With PBE, we obtain for Au1 In1 Sb2 (space group P3m1) a mean atomic volume of 32.8 Å3/atom.
With HSE03, we obtain for Ga2 In2 P1 Sb3 (space group Amm2) ((001) plane strained biaxially by +0.8%) a calculated band gap of 0.00 eV.
Calculations on Mg1 O8 Si1 V2 (space group Amm2) with LDA (remark: doubtful) yield an electron band mass of 1.60 m₀.
Calculations on Hf1 S1 Se1 (space group R3m) with LDA (remark: doubtful: the gap is so narrow that the bands may be crossed or inverted) yield a calculated band gap of 0.03 eV.
Calculations on Ba1 H2 (space group P42/mnm) with r2SCAN yield a formation energy per atom of -0.46 eV atom⁻¹. Measurements on Ba1 H2 (Pnma) find a formation enthalpy of -40.96 kcal/mol, or -0.5921 eV/atom (298 K).
Calculations on Ag1 Au1 Sn8 (space group C222) with PBEsol yield a DOS within ~0.2 eV of EF of 0.463 states/eV per atom.
Calculations on MoVS3Se (space group P3m1) (+1.5% uniaxial strain along [1-100]) with PBE+D3(BJ) yield a DOS within ~0.2 eV of EF of 0.233 states/eV per atom, a spin polarisation in the vicinity of the Fermi level of -35.26 %, a maximum site-projected spin moment of 0.740 Bohr magnetons, an elastic strain energy of 2.037 meV/atom and a uniaxial stress σ (positive in tension) of 2.603 GPa.
Calculations on ordered Hg0.5Zn0.5Se (space group P63mc) with PET-MAD-S 1.6 (machine-learned potential) yield a mean atomic volume of 26.1 Å3/atom.
With PBE+D3(BJ), we obtain for CsCl-type CsBr (at a pressure of 4 GPa) a calculated Eg (direct) of 4.634 eV. Experiment gives CsBr (Pm-3m) at ambient pressure a band gap of 7.3 eV.
With r2SCAN, we obtain for O8 Sn3 Zr1 (space group P-4m2) (remark: doubtful: it includes the strain energy of another functional's geometry) a formation energy per atom of -2.32 eV atom⁻¹.
Calculations on ordered Mg0.75Zn0.25O (space group C2/m) ((001) plane strained biaxially by +0.5%) with rigid-ion Morse (force field) (remark: without LO-TO splitting) yield a highest optical phonon frequency at Γ of 691 cm-1.
Calculations on C1 Ca2 Hg2 S1 (space group P-6) with PET-OMat-S (machine-learned potential) (remark: without LO-TO splitting) yield a highest optical phonon frequency at Γ of 327 cm-1.
With LDA, we obtain for CaF2-type NiSi2 (uniaxially strained by +2.4% along [001], zero transverse strain) a calculated band gap of 0.00 eV.
Calculations on CoCd (space group P-6m2) with optB86b-vdW yield a mean atomic volume of 15.2 Å3/atom.
With PBE, we obtain for ordered MnSe0.5Te0.5 (space group P3m1) (remark: not the ground state) a theoretical density of 4.522 g/cc, a nearest-neighbor distance averaged over all atoms of 2.611 Å, a lattice constant a of 4.346 Å, a unit-cell parameter c of 7.103 Å and an average nearest-neighbor distance at the 4-coordinate Mn site of 2.666 Å.
With revPBE, we obtain for β-MnO2 ([001] axis strained uniaxially by +1%) a net magnetic moment μ of 0.00 μB/atom.
With PBEsol, we obtain for a 2D sheet of Ga2 Sb4 Se6 Te3 (remark: doubtful) an IP of 4.81 eV.
With PBE+D3(BJ), we obtain for S1 Te1 W1 (space group Cm) (uniaxially strained by -2.4% along [100], zero transverse strain) a nearest-neighbor distance averaged over all atoms of 2.498 Å, a shortest S–X distance (X in the first shell) of 2.389 Å and a longest S–neighbour distance in the first coordination sphere of 2.440 Å.
With PBE, we obtain for Al2 Cs2 O3 S1 (space group R-3m) ((0001) plane strained biaxially by +0.75%) a mean atomic volume of 21.2 Å3/atom.
With GW (G₀W₀@PBE), we obtain for ordered MoS1.5Se0.5 (space group P3m1) (remark: doubtful) a calculated band gap of 1.13 eV. Experiment gives MoS1.5Se0.5 (alloy, P63/mmc) an optical gap of 1.79 eV (1 layer, photoluminescence).
Calculations on B2 AgCl with PBE yield a formation energy per atom of -0.30 eV atom⁻¹. In the lab, AgCl (Fm-3m) shows a formation enthalpy of -126.9 kJ/mol (298 K).
With rev-vdW-DF2, we obtain for Al6 Nb1 W1 (space group P4/mmm) (at a pressure of 16 GPa) a DOS within ~0.2 eV of EF of 0.397 states/eV per atom.
With PBE, we obtain for Co4 Ga4 La3 (space group Immm) a lattice constant a of 4.518 Å, a lattice constant b of 6.547 Å and a unit-cell parameter c of 14.31 Å.
Calculations on kesterite Cu2ZnSiSe4 with r2SCAN yield an elastic stiffness coefficient c33 of 97.94 GPa, an elastic stiffness coefficient c44 of 43.29 GPa, a Voigt-Reuss-Hill Poisson ratio ν_VRH of 0.306, a vL (polycrystal) of 4.647 km/s, an isotropic aggregate VS of 2.458 km/s and a Debye temperature derived from elastic moduli of 295.8 K.
With rev-vdW-DF2, we obtain for B2 FeCo a DOS within ~0.2 eV of EF of 0.805 states/eV per atom, a ⟨vF⟩ of 3.545 10⁵ m/s, a spin polarisation in the vicinity of the Fermi level of -60.07 % and a maximum site-projected spin moment of 2.723 Bohr magnetons. When it is measured, the ordered moment is 3.05 μB (ordered CsCl type, for Fe, approximate).
Calculations on sinoite (Si2N2O) ((010) plane strained biaxially by +3%) with PBE yield a longest O–neighbour distance in the first coordination sphere of 1.658 Å and an out-of-plane strain normal to (010) of -1.504 %.
Calculations on RbInClBr (space group P4mm) with PBEsol yield a lowest Γ-point phonon frequency excluding acoustic modes (imaginary reported as negative) of -30.64 cm-1.
Calculations on As1 In1 P1 Sb1 (space group Pmm2) with WC yield a DOS within ~0.2 eV of EF of 0.300 states/eV per atom.
Calculations on Al1 B2 Ga2 N5 (space group Imm2) ((001)-plane biaxial strain: -3.6%, cell clamped out of plane) with HSE06@PBE yield a calculated band gap of 4.03 eV.
Calculations on Ni2 Pd1 Si4 Ti1 (space group Pm) ((001) plane strained biaxially by -2%) with revPBE yield a mean atomic volume of 13.8 Å3/atom.
Calculations on V2TaNbO8 (space group Immm) (+0.8% uniaxial strain along [001]) with SevenNet-0 (machine-learned potential) yield an elastic strain energy of 0.238 meV/atom and a uniaxial stress σ (positive in tension) of 0.874 GPa.
With SevenNet-l3i5 (machine-learned potential), we obtain for Cr4TiCN4 (space group P3m1) a K0 of 340 GPa.